Calculations on rhombohedral Pb₂SSe [R3̄m] with RPBE yield a calculated smallest direct gap of 0.728 eV. When PbS0.5Se0.5 (alloy, Fm-3m) is measured, the band gap is 0.33 eV (300 K).

Calculations on monoclinic TiSiO₄ (titanium orthosilicate) [P2] (biaxial ε∥ = +2%, (010) plane) with PBE yield a lattice constant a of 6.043 Å, a lattice constant b of 5.340 Å, a lattice constant c of 9.570 Å, a density of 2.258 g/cm³, a mean distance to the nearest neighbour of 1.687 Å and a shortest distance from Si to its first shell of neighbours of 1.633 Å.

With PBE, we obtain for rhombohedral Li₂TiMoO₆ [R3] (remark: doubtful) a mean electron mass of 1.67 m_e.

With rev-vdW-DF2, we obtain for CdSnS2 [P-6m2] a volume of 31 Å³/atom.